According to r2SCAN+rVV10, KBiTi2O6 in I-42m has an enthalpy of formation of -2.67 eV atom⁻¹.

At the r2SCAN level, WMoO6 in P4/mmm shows an enthalpy of formation of -2.11 eV atom⁻¹.

At the PBE level, V6PtPd in P4/mmm shows an enthalpy of formation of -0.17 eV atom⁻¹.

According to PET-OMat-S (machine-learned potential), ordered GaAs0.5Sb0.5 in P3m1 has an enthalpy of formation of -0.20 eV atom⁻¹.

At the PBE level, CaZrPd4Bi2 in R-3m (remark: doubtful: it includes the strain energy of another functional's geometry) shows an enthalpy of formation of -0.57 eV atom⁻¹.

At the PET-OMat-S (machine-learned potential) level, CaZrPd6B in P4mm shows an enthalpy of formation of -0.66 eV atom⁻¹.

At the PBE level, YSc2GaN4 in P4mm shows an enthalpy of formation of -1.29 eV atom⁻¹.

At the PBEsol level, Na2CuBr3 in P-3m1 shows an enthalpy of formation of -1.16 eV atom⁻¹.

At the PET-MAD-S 1.6 (machine-learned potential) level, Al4N3P in P3m1 (remark: doubtful: it includes the strain energy of another functional's geometry) shows an enthalpy of formation of -0.75 eV atom⁻¹.

At the PET-OMAD-S (machine-learned potential) level, Pb4SnSe5 in I4/mmm shows an enthalpy of formation of -0.51 eV atom⁻¹.

At the PBEsol level, YGa4N5 in C2/m shows an enthalpy of formation of -0.45 eV atom⁻¹.

At the MS2 level, ordered K1.5Na0.5WO3 in P-3 shows an enthalpy of formation of -1.77 eV atom⁻¹.

According to PET-OMAD-S (machine-learned potential), In2GaAlN4 in P3m1 (P3m1 order with 30% unlike pairs) has an enthalpy of formation of -0.44 eV atom⁻¹.

According to PET-OMAD-S (machine-learned potential), ordered In0.8Al0.2P0.2As0.8 in I4mm has an enthalpy of formation of -0.07 eV atom⁻¹.

According to MACE-MPA-0 (machine-learned potential), wurtzite boron nitride has an enthalpy of formation of -1.25 eV atom⁻¹. Experiment gives it a formation enthalpy of -263.2 kJ/mol (powder, 298.15 K, fluorine bomb calorimetry).

At the PBE+D3(BJ) level, 2H-carborundum in P6_3mc (B4-type starting model) shows an enthalpy of formation of -0.32 eV atom⁻¹. In experiments on SiC (phase not stated), the formation enthalpy is -65.3 kJ/mol (298 K, marked uncertain).

At the PBE level, cinnabar-phase HgSe in P3121 (remark: doubtful: it includes the strain energy of another functional's geometry) shows an enthalpy of formation of -0.04 eV atom⁻¹. Experiment gives HgSe (F-43m) a formation enthalpy of -10.4 kcal/mol (298 K).

At the PBEsol level, CuGaSeTe in P3m1 shows an enthalpy of formation of -0.28 eV atom⁻¹.

According to SevenNet-l3i5 (machine-learned potential), layered perovskite rubidium lanthanum tantalate has an enthalpy of formation of -2.95 eV atom⁻¹.

At the PBE+rVV10L level, Hf4PtZn in C2/m (remark: doubtful: it includes the strain energy of another functional's geometry) shows an enthalpy of formation of -0.44 eV atom⁻¹.

According to PBEsol, GeSb2SeTe3 in Imm2 has an enthalpy of formation of -0.04 eV atom⁻¹.

According to PW91, Hf9Zr in P-6m2 (remark: doubtful: it includes the strain energy of another functional's geometry) has an enthalpy of formation of 0.01 eV atom⁻¹.

According to PET-OMat-S (machine-learned potential), Co3Ni3Cd2N2 in P-4m2 has an enthalpy of formation of -0.03 eV atom⁻¹.

According to RPBE, TaRu3N4 in P-3m1 (remark: doubtful: it includes the strain energy of another functional's geometry) has an enthalpy of formation of 0.50 eV atom⁻¹.